Calculated properties

Task: estimate the PBEsol result for Sr2HfTiO6 (strontium hafnium titanium oxide) (P4/mmm) (at 6 GPa).
Answer: volume 12.4 A^3/atom

Task: estimate the MACE-MPA-0 (machine-learned potential) result for TiGe2TaO6 (P4/mmm).
Answer: volume 12.7 A^3/atom

Task: estimate the LDA result for ZrWMo2Se2Te6 (Pm) (at 4 GPa).
Answer: volume 22.5 A^3/atom

Q: What does PBEsol give for ordered SnS0.25Se0.75 (Pmmm)?
A: The volume is 25.7 A^3/atom.

Q: What does PBE give for ordered InAs0.2Sb0.8 (P4/mmm)?
A: The volume is 27.4 A^3/atom.

Task: estimate the PBEsol+U result for Au2TiMoO6 (gold titanium molybdenum oxide) (P4/mmm).
Answer: volume 11.9 A^3/atom

Task: estimate the MACE-MPA-0 (machine-learned potential) result for Pb2MgSSe2 (Immm) (+2% biaxial strain in the (010) plane).
Answer: volume 27.3 A^3/atom

Q: What does MACE-MPA-0 (machine-learned potential) give for BaSnO2S (P4/mmm)?
A: The volume is 18.6 A^3/atom.

Q: What does PBE+SOC give for KBiTi2O6 (potassium bismuth titanium oxide) (Fm-3m) (at 4 GPa)?
A: The volume is 11.9 A^3/atom.

Task: estimate the PBE result for TeO2 (P212121) (remark: doubtful: it relaxed to a cell whose proportions differ from the given one's by over 8%).
Answer: volume 15.7 A^3/atom
Experimentally, it has a volume of 15.23 Å³/atom (diffraction).

Q: What does CHGNet 0.3.0 (machine-learned potential) give for VMnN (vanadium manganese nitride) (I41md)?
A: The volume is 10.3 A^3/atom.

Q: What does PBE give for MgZn2O3 (magnesium zinc oxide) (Cmc21)?
A: The volume is 12.3 A^3/atom.

Q: What does PET-OMat-S (machine-learned potential) give for Hf3CoNi2P3 (Amm2)?
A: The volume is 13.9 A^3/atom.

Task: estimate the PBE result for Au4C3 (R-3m).
Answer: volume 14.9 A^3/atom

Task: estimate the PBE result for ScGaO3 (scandium gallium oxide) (R3c).
Answer: volume 11.0 A^3/atom

Q: What does rev-vdW-DF2 give for AgInTe2 (P-4m2)?
A: The volume is 34.9 A^3/atom.
Experimentally, AgInTe2 (I-42d) has a volume of 33.02 Å³/atom (diffraction).